DFT results

1. Pb2SnSiAs4 [I-4]: PBEsol average volume per atom 26.3 Å3/atom
2. Mo1 Nb2 S8 Ta1 [Pmm2], at 0.5 GPa: GFN1-xTB (tight binding) (remark: doubtful: this method may have relaxed the cell to another structure than the given one) average volume per atom 16.6 Å3/atom
3. MgSiO3 [P21/c], +1% biaxial strain in the (100) plane: HSE06 average volume per atom 10.7 Å3/atom; vs experiment: unstrained MgSiO3 (Pbca): volume = 10.39 Å³/atom (diffraction)
4. Fe1 Ni5 [P4/mmm], biaxially strained by +1% in the (001) plane: PBEsol average volume per atom 10.6 Å3/atom
5. C12H10Se2 [P2_1/c]: rVV10 average volume per atom 11.5 Å3/atom
6. CClAs [I4mm], at 1.5 GPa: PBEsol+D3(BJ) average volume per atom 25.3 Å3/atom
7. Hf1 Se8 V2 Zr1 [P2/m], at 2 GPa: rev-vdW-DF2 average volume per atom 21.3 Å3/atom
8. Co3CuNi4 [P4/mmm]: PBEsol average volume per atom 10.5 Å3/atom
9. Ca1 Ir1 Rh3 Sr1 [R3m]: PBEsol average volume per atom 18.0 Å3/atom
10. Al2 Ge2 K1 Na1 [P4mm]: optB86b-vdW average volume per atom 23.8 Å3/atom
11. C6H2Ga2Cl2O4 [P-1]: rVV10 average volume per atom 13.0 Å3/atom
12. β-FeSi2: LDA average volume per atom 11.9 Å3/atom; vs experiment: volume = 12.54 Å³/atom (diffraction)
13. Au5 Mg3 Pd1 Zn3 [Imm2]: PBEsol average volume per atom 15.9 Å3/atom
14. AlB2-type NbB2 [P6/mmm]: r²SCAN average volume per atom 9.2 Å3/atom
15. CrB-type MnB: PET-OMat-S (machine-learned potential) average volume per atom 8.3 Å3/atom; vs experiment: MnB (Pnma): volume = 8.58 Å³/atom (diffraction)
16. B2 O4 Pb1 [Cccm]: r²SCAN average volume per atom 11.2 Å3/atom
17. C8H4Sb2 [P2_1/c]: HSE06+D3 average volume per atom 17.5 Å3/atom
18. Ag1 Zn1 [Fd-3m]: HSE06 average volume per atom 16.3 Å3/atom; vs experiment: Ag1 Zn1 (Pm-3m): volume = 15.72 Å³/atom (diffraction)
19. Ge2 Nb1 Zr1 [P-6m2], at 5 GPa: OFR2 average volume per atom 18.3 Å3/atom
20. Bi1 Ca2 Ir1 O6 [R-3]: r²SCAN average volume per atom 13.4 Å3/atom
21. Br5 Cs2 Li2 Na1 [P1], under uniaxial strain of +1.5% in the [100] direction: PBEsol (remark: doubtful: the cell's symmetry or starting geometry may have kept it from a lower structure) average volume per atom 32.7 Å3/atom
22. C4H12I4N2 [P-1], at 8 GPa: r2SCAN+SOC average volume per atom 11.1 Å3/atom; vs experiment: C4H12I4N2 (P-1) at ambient pressure: volume = 14.31 Å³/atom (85 K, diffraction)
23. WCo2Cu [I4/mmm], at 5 GPa: PET-OMat-S (machine-learned potential) average volume per atom 11.7 Å3/atom
24. Cu1 Li8 [I4/mmm]: PET-OMat-S (machine-learned potential) average volume per atom 17.5 Å3/atom
25. Al3 Pt1 [P6_3/mmc]: HSE03 average volume per atom 15.9 Å3/atom
26. Al3 In3 Se2 Te4 [Cm], biaxially strained by +1% in the (001) plane: rev-vdW-DF2 average volume per atom 32.5 Å3/atom
27. C1 Mg2 [Fm-3m], under uniaxial strain of -1% in the [111] direction: HSE06 average volume per atom 13.1 Å3/atom
28. Zr7Mo [P4/mmm]: PBEsol average volume per atom 20.9 Å3/atom
29. Al1 Co2 Si1 [Fm-3m], spin-unpolarized: PBEsol average volume per atom 10.7 Å3/atom
30. Mg3 S4 Se2 Zn3 [P3m1]: PET-OMAD-S (machine-learned potential) average volume per atom 21.9 Å3/atom
31. Ag4 Br1 Cl2 I1 [Aem2]: r²SCAN average volume per atom 29.5 Å3/atom
32. Hf2 N7 Ti3 V2 [R3m]: r2SCAN+rVV10 average volume per atom 9.8 Å3/atom